DFT results

- ZnTiGa2 [P4/mmm], at the lattice parameters of MgTiGa2: PET-MAD-S 1.6 (machine-learned potential) (remark: without LO-TO splitting) highest Γ-point phonon frequency 222 cm^-1
- ordered Cd0.25Zn0.75S0.75Te0.25 [P3m1], [1-100] axis strained by +1.5%, remaining dimensions unchanged: DFT (r2SCAN) (remark: without LO-TO splitting) highest Γ-point phonon frequency 328 cm^-1
- SeO2 (selenium dioxide) [Fdd2]: DFT-PBEsol (remark: without LO-TO splitting) highest Γ-point phonon frequency 805 cm^-1
- Pt2Al3 [I4/mmm]: PET-OMat-S (machine-learned potential) (remark: without LO-TO splitting) highest Γ-point phonon frequency 395 cm^-1
- GaSb (gallium antimonide), at 4 GPa: DFT-PBEsol (remark: without LO-TO splitting) highest Γ-point phonon frequency 241 cm^-1; vs lab value: GaSb (F-43m): highest zone-centre phonon = 226 cm⁻¹ (by Raman scattering, on a bulk sample)
- LiY2AuO2Te2 [P-4m2], [100] axis strained by +2.4%, remaining dimensions unchanged: DFT (r2SCAN) (remark: without LO-TO splitting) highest Γ-point phonon frequency 461 cm^-1
- LiAgCu [Imm2]: SevenNet-l3i5 (machine-learned potential) (remark: without LO-TO splitting) highest Γ-point phonon frequency 352 cm^-1
- Zn3Hg3Se5Te [P3m1]: PET-OMAD-S (machine-learned potential) (remark: without LO-TO splitting) highest Γ-point phonon frequency 223 cm^-1
- BaMg3Te4 [P63/mmc]: SevenNet-0 (machine-learned potential) (remark: without LO-TO splitting) highest Γ-point phonon frequency 232 cm^-1
- wurtzite magnesium selenide [P63mc], ε_biax = -4.5% in the (10-10) plane: PET-OMat-S (machine-learned potential) (remark: without LO-TO splitting) highest Γ-point phonon frequency 294 cm^-1
- ZrAuAl [P63/mmc], +3% [11-20] uniaxial strain: DFT-PBEsol (remark: without LO-TO splitting) highest Γ-point phonon frequency 314 cm^-1
- TaPt2Cu [I4/mmm]: EAM (force field) (remark: doubtful: it relaxed to a cell whose proportions differ from the given one's by over 8%; without LO-TO splitting) highest Γ-point phonon frequency 212 cm^-1
- TiN (titanium nitride), ε_biax = -2% in the (111) plane: DFT (r2SCAN) (remark: without LO-TO splitting) highest Γ-point phonon frequency 555 cm^-1
- Be2SnGeP4 [I-4], -1% biaxial strain in the (001) plane: hybrid DFT (HSE06) (remark: without LO-TO splitting) highest Γ-point phonon frequency 621 cm^-1
- EuAg2Si2 [I4/mmm]: hybrid DFT (HSE06) (remark: without LO-TO splitting) highest Γ-point phonon frequency 437 cm^-1
- ScAgCr2O8 [I-4m2]: PET-OMat-S (machine-learned potential) (remark: without LO-TO splitting) highest Γ-point phonon frequency 864 cm^-1
- PbN3Cl [P21/m], [001] axis strained by +2.4%, remaining dimensions unchanged: DFT-PBEsol (remark: without LO-TO splitting) highest Γ-point phonon frequency 2079 cm^-1
- Na4BaP2 [R-3m], at the lattice parameters of Na4RaP2: PET-MAD-S 1.6 (machine-learned potential) (remark: without LO-TO splitting) highest Γ-point phonon frequency 248 cm^-1
- BeZn3S2Se2 [Cmm2], biaxially strained by +1% in the (001) plane, cell otherwise fixed: DFT-PBEsol (remark: without LO-TO splitting) highest Γ-point phonon frequency 467 cm^-1
- Ga3AlP3Sb [Amm2]: DFT-PBEsol (remark: without LO-TO splitting) highest Γ-point phonon frequency 392 cm^-1
- CsIrSe2 [P63/mmc]: PET-MAD-S 1.6 (machine-learned potential) (remark: without LO-TO splitting) highest Γ-point phonon frequency 207 cm^-1
- In7P2As2Sb3 [R3m], -2.4% [0001] uniaxial strain: PET-OMat-S (machine-learned potential) (remark: without LO-TO splitting) highest Γ-point phonon frequency 294 cm^-1
- YTaN2O [Ima2]: DFT (r2SCAN) (remark: without LO-TO splitting) highest Γ-point phonon frequency 927 cm^-1
- Ba2InSi3 [Cm]: DFT-PBEsol (remark: without LO-TO splitting) highest Γ-point phonon frequency 336 cm^-1